First-principles data

Q: What does r2SCAN give for BaAgP [P-6m2] (-3% uniaxial strain along [0001])?
A: The total energy per atom referenced to zero strain is 6.828 meV atom⁻¹ and the uniaxial stress σ (positive in tension) is -2.679 GPa.

Task: estimate the rVV10 result for trigonal ZrTi₂Se₆ [P3̄m1, trigonal] (-2.4% uniaxial strain along [1-100]).
Answer: V/N 23 Å³/atom

Task: estimate the SevenNet-0 (machine-learned potential) result for tetragonal Hf₂RhAu₃ [P4mm, tetragonal] (-0.5% uniaxial strain along [110]).
Answer: lowest q = 0 optical phonon frequency ν_opt (minus sign if imaginary) 48.01 cm⁻¹

Q: What does HSE06 give for RuWO5 [Amm2]?
A: The V/N is 13 Å³/atom.

Task: estimate the r2SCAN result for rhombohedral magnesium cyanamide [R3̄m, rhombohedral] (-0.5% uniaxial strain along [0001]).
Answer: V/N 11 Å³/atom

Task: estimate the PET-OMAD-S+D3(BJ) (machine-learned potential) result for rhombohedral perovskite potassium niobate (+0.5% uniaxial strain along [1-100]) (remark: doubtful: the cells may differ in a second way, such as a distortion that only some of them made, so their differences needn't come from the stated change).
Answer: V/N 13 Å³/atom
When unstrained KNbO3 (P4mm) is measured, the volume is 12.98 Å³/atom (diffraction).

Task: estimate the HSE06 result for rhombohedral CdY₂SiO₆ [R3̄, rhombohedral] (on the lattice of CdLa2SiO6).
Answer: lowest q = 0 optical phonon frequency ν_opt (minus sign if imaginary) 111.8 cm⁻¹

Task: estimate the HSE03 result for hexagonal rhodium [P6₃/mmc, hexagonal] (-2% biaxial strain in the (0001) plane) (remark: doubtful).
Answer: Fermi-surface average of v_F 4.643 10⁵ m/s

Q: What does MACE-MPA-0 (machine-learned potential) give for tetragonal Pb₂Hg₂ZnS₅ [I4̄m2, tetragonal] (on the lattice of Cd2Hg2ZnS5) (remark: without LO-TO splitting)?
A: The highest optical phonon frequency at Γ is 330 cm⁻¹.

Q: What does DD-r2SCANH give for tetragonal SrZrO₂Te [P4mm, tetragonal]?
A: The computed direct gap E_g,dir is 3.015 eV.

Q: What does PET-OMat-S (machine-learned potential) give for tetragonal SnSiS₄ [I4̄, tetragonal]?
A: The V/N is 27 Å³/atom.

Task: estimate the r2SCAN+D3(BJ)-ATM result for MgZnGeSe4 [I-4] (on the lattice of ZnCdGeSe4).
Answer: average electronic part of the relative permittivity 5.644, direction-averaged n(0) 2.376 and optical birefringence (extraordinary minus ordinary) 0.069